Simulation summary

Y4ZnP4O [P-43m] by SevenNet-0 (machine-learned potential) → bulk modulus B 88 GPa
SrTiO3 (strontium titanium oxide) [P4mm] by LDA → atomic volume 11.5 A^3/atom [experiment: SrTiO3 (Pm-3m): volume = 11.85 Å³/atom (diffraction)]
Sr2ZrSnO6 [I4/m] by SevenNet-l3i5 (machine-learned potential) → ΔE relative to P4/mbm -8.84 meV/atom
La-Ti-Ga compound LaTiGa4 [P6/mmm] by PET-OMat-S (machine-learned potential) → atomic volume 19.6 A^3/atom
SnO2 (tin oxide) [P6222], at 6 GPa by PBE (remark: doubtful) → lattice parameter c 7.238 Å
LaRu3GeSi [P63/mmc] by PBE (remark: doubtful: it includes the strain energy of another functional's geometry) → ΔH_f -0.50 eV/atom
SrCaPI [Pmm2] by PBE+D3(BJ) → ΔH_f -1.17 eV/atom
Ni2CuSn [R3m], +1% biaxial strain in the (0001) plane by PBEsol → calculated VBM–CBM gap 0.00 eV
Pb2HfSnO6 (lead hafnium tin oxide) [I4/m] by HSE06@PBE → calculated minimum direct band gap 3.552 eV
Ga4PAs2Sb [R3m] by LDA → atomic volume 22.9 A^3/atom
TaNbP2 [Imm2], +1% biaxial strain in the (010) plane by WC → elastic strain energy 3.280 meV/atom, mean biaxial stress (tension positive) 3.136 GPa
WMoS2Te2, nanosheet by PBE (remark: doubtful) → ionisation energy 4.39 eV